Within MACE-MPA-0 (machine-learned potential), orthorhombic Ni5RhWTa (Amm2, no. 38) (remark: without LO-TO splitting) is found to have a highest-frequency Γ mode without LO–TO splitting of 234 1/cm. Within SevenNet-l3i5 (machine-learned potential), hexagonal GaBr2I (P63/mmc, no. 194) (remark: without LO-TO splitting) is found to have a highest-frequency Γ mode without LO–TO splitting of 164 1/cm. Within PBEsol, rhombohedral ZnMgSe2 (R3m, no. 160) (remark: without LO-TO splitting) is found to have a highest-frequency Γ mode without LO–TO splitting of 323 1/cm. tetragonal Fe2Pb3O4Cl2 (I4/mmm, no. 139) was studied in PBEsol (remark: without LO-TO splitting), where its highest-frequency Γ mode without LO–TO splitting equals 488 1/cm. Within HSE06, cubic V2U (Fd-3m, no. 227) (under uniaxial strain of +4.5% in the [001] direction) (remark: without LO-TO splitting) is found to have a highest-frequency Γ mode without LO–TO splitting of 302 1/cm. tetragonal Au3Ta5 (P4/mmm, no. 123) was studied in EAM (force field) (remark: doubtful: it relaxed to a cell whose proportions differ from the given one's by over 8%; without LO-TO splitting), where its highest-frequency Γ mode without LO–TO splitting equals 130 1/cm. Within r²SCAN+D3(BJ), tetragonal carbon dioxide (P42/mnm, no. 136) (at p = 0.5 GPa) (remark: without LO-TO splitting) is found to have a highest-frequency Γ mode without LO–TO splitting of 2372 1/cm. Experimentally, CO2 (alpha-CO2 (cubic), Pa-3) has a highest zone-centre phonon of 2344 cm⁻¹ (film, 65 K, infrared transmission spectroscopy). orthorhombic Al5Cu6W (Cmmm, no. 65) was studied in PET-MAD-S 1.6 (machine-learned potential) (remark: without LO-TO splitting), where its highest-frequency Γ mode without LO–TO splitting equals 401 1/cm. Within PET-OMat-S (machine-learned potential), orthorhombic Fe5Cr3 (Cmmm, no. 65) (remark: without LO-TO splitting) is found to have a highest-frequency Γ mode without LO–TO splitting of 291 1/cm. rhombohedral Al5N3As2 (R3m, no. 160) was studied in PET-OMat-S (machine-learned potential) (remark: without LO-TO splitting), where its highest-frequency Γ mode without LO–TO splitting equals 765 1/cm. Within r2SCAN, orthorhombic La5P4S (Immm, no. 71) (remark: without LO-TO splitting) is found to have a highest-frequency Γ mode without LO–TO splitting of 265 1/cm. trigonal Pt3Pd2Co3 (P3m1, no. 156) was studied in EAM (force field) (remark: without LO-TO splitting), where its highest-frequency Γ mode without LO–TO splitting equals 267 1/cm. Within PET-OMat-S (machine-learned potential), trigonal ZnCoFe (P3m1, no. 156) (remark: without LO-TO splitting) is found to have a highest-frequency Γ mode without LO–TO splitting of 273 1/cm. trigonal Ni3Co5Ir2 (P3m1, no. 156) was studied in PET-OMat-S (machine-learned potential) (remark: without LO-TO splitting), where its highest-frequency Γ mode without LO–TO splitting equals 285 1/cm. orthorhombic B4NP2As (Pmm2, no. 25) was studied in SevenNet-l3i5+D3(BJ) (machine-learned potential) (remark: without LO-TO splitting), where its highest-frequency Γ mode without LO–TO splitting equals 1090 1/cm. tetragonal AlZn2Cu5 (I4/mmm, no. 139) was studied in MACE-MPA-0 (machine-learned potential) (remark: without LO-TO splitting), where its highest-frequency Γ mode without LO–TO splitting equals 276 1/cm.